Simulation summary

formula	space group	functional	V/N [Å3/atom]	measured
rhombohedral SnIn$_2$Pd$_2$Mg	R3m	LDA	20	-
orthorhombic AgBaSeF	Cmme	r²SCAN	24	-
monoclinic K$_2$PO$_4$	C2/m	r²SCAN	16	-
B4AsP3	P3m1	r²SCAN	12	-
orthorhombic Sn$_2$Cs$_2$O$_3$	Pmmn	r²SCAN+rVV10	25	Sn2Cs2O3 (Pnma): volume = 26.63 Å³/atom (diffraction)
CaRuSi	P4/nmm	r²SCAN	20	-
hexagonal Al$_4$LaBa	P6/mmm	r²SCAN	29	-
rhombohedral AlPd$_2$Ac	R-3m	r²SCAN	22	-
MnClF	R-3m	r²SCAN+rVV10	17	-
rhombohedral ordered Nd$_2$Hf$_{0.5}$Ti$_{1.5}$O$_7$	R-3m	r²SCAN	13	-
orthorhombic GdNa$_3$Cs$_2$O$_4$	Ibam	r²SCAN	21	-
tetragonal Be$_3$Te$_2$I$_2$	I-42d	r²SCAN+rVV10	26	-